Simulation summary

tetragonal YScIn (P4/nmm, no. 129) was studied in PET-OMAD-S (machine-learned potential), where its elastic stiffness constant C44 equals 21.24 GPa and its Hill-averaged Poisson ratio equals 0.315.

cubic calcium metasilicate perovskite (Pm-3m, no. 221) ((110) biaxial strain, ε = +4.5%) was studied in optPBE-vdW, where its mean atomic volume equals 10.1 Å³ per atom. Experiment gives unstrained CaSiO3 (P-1) a volume of 12.18 Å³/atom (diffraction).